First-principles data

| Compound | Symmetry | System | Method | Remark | Result | experimental value |
|---|---|---|---|---|---|---|
| tetragonal Ti$_2$MoAu | P4/mmm | - | DFT-PBEsol | - | formation energy -0.38 eV per atom | - |
| orthorhombic ordered RbCuS$_{0.5}$Se$_{0.5}$ | Amm2 | - | hybrid DFT (HSE06) | - | calculated smallest direct gap 2.720 eV | - |
| anti-CdI2-type dititanium monoxide | - | [11-20], [1-100] shear strain component = +4.5% | DFT (r2SCAN) | without LO-TO splitting | highest zone-center phonon 509 cm⁻¹ | - |
| ZrNb4 | C2/m | - | HSEsol | - | calculated band gap 0.00 eV | - |
| tetragonal CaZn$_3$Te$_4$ | P-4m2 | - | PBEsol+U | - | hole mass (harmonic mean over directions) 0.702 m_e | - |
| tetragonal Cs$_2$TlVSe$_4$ | I-42m | -1.5% uniaxial deformation along [110] | DFT (r2SCAN) | - | volume 36.0 Å³ per atom | - |
| Cd6HgSe3Te4 | R3m | - | Stillinger-Weber (force field) | - | volume 31.2 Å³ per atom | - |
| Mn3Pt | Pm-3m | +3% biaxial strain in the (110) plane | DFT (r2SCAN) | - | density of states within about 0.2 eV of the Fermi level 0.634 states/eV per atom; mean Fermi velocity 3.852 10⁵ m/s; spin polarisation near the Fermi level -40.92 %; largest spin moment on one atom 3.704 μB | Mn3Pt (Pm-3m): ordered moment = 3 μB (for Mn, give or take 0.3, at 77 K, by neutron diffraction, on a powder) |